Task: estimate the SCAN+rVV10 result for ZrVS3Se (No. 156).
Answer: formation energy per atom -1.3 eV atom⁻¹

Task: estimate the DSH result for RhPS (No. 198) (on the lattice of RhPSe).
Answer: computed smallest direct gap 2.128 eV

Q: What does GGA-PBEsol give for Cd5HgS4Te2 (No. 156)?
A: The frequency of the lowest Γ-point optical mode (negative values denote imaginary frequencies) is 18.87 1/cm.

Q: What does PET-OMAD-S (machine-learned potential) give for La3PAs2 (No. 71)?
A: The G_VRH is 16.69 GPa, the E_VRH is 46.58 GPa, the Poisson's ratio (Voigt–Reuss–Hill average) is 0.396, the longitudinal wave velocity of the polycrystalline aggregate is 4.070 km/s, the S-wave velocity of the polycrystalline material is 1.691 km/s and the Debye temperature (elastic) is 186.8 K.

Task: estimate the HSE06 result for TaNb3Mo3Pt (No. 47).
Answer: mean density of states in a window of roughly ±0.4 eV centred on E_F 0.509 states/eV per atom, highest Gamma-point phonon wavenumber of the calculated cell 265.2 1/cm and mixing enthalpy with respect to Pmmm Nb4Mo3Pt and Pmmm Ta4Mo3Pt -1.040 meV per atom

Task: estimate the PBEsol+D3 result for BSi2As (No. 122).
Answer: average volume per atom 16 A^3/atom

Q: What does LDA give for PbFCl-type lanthanum fluoride selenide (No. 129)?
A: The computed smallest direct gap is 0.983 eV.
In the lab, it shows a band gap of 2.3 eV (powder, diffuse reflectance).

Q: What does MACE-MPA-0 (machine-learned potential) give for CaMgTi4O8 (No. 38)?
A: The formation energy per atom is -3.0 eV atom⁻¹.

Q: What does DD-RSH-CAM give for lanthanum arsenate (No. 141)?
A: The computed energy band gap is 8.2 eV.

Q: What does LDA give for CoCuPd8 (No. 65)?
A: The mean density of states in a window of roughly ±0.2 eV centred on E_F is 1.693 states/eV per atom, the spin polarisation of the electronic states near the Fermi level is -35.40 % and the maximum local spin moment is 2.031 μB.

Q: What does r2SCAN+D3(BJ) give for KB3S5 (No. 1) (+1.2% uniaxial strain along [010])?
A: The average volume per atom is 20 A^3/atom.

Q: What does r²SCAN give for ZrNbC (P-62m)?
A: The computed energy band gap is 0.0 eV.

Task: estimate the GGA-PBEsol result for B2 iron monosilicide.
Answer: average volume per atom 10 A^3/atom

Task: estimate the DD-r2SCANH result for Ba2SrO3 (Immm).
Answer: computed energy band gap 4.4 eV

Q: What does WC give for BaY (No. 65)?
A: The average volume per atom is 39 A^3/atom.

Q: What does PBEsol+D3(BJ) give for Cs2SiAsP (No. 46)?
A: The computed energy band gap is 1.1 eV.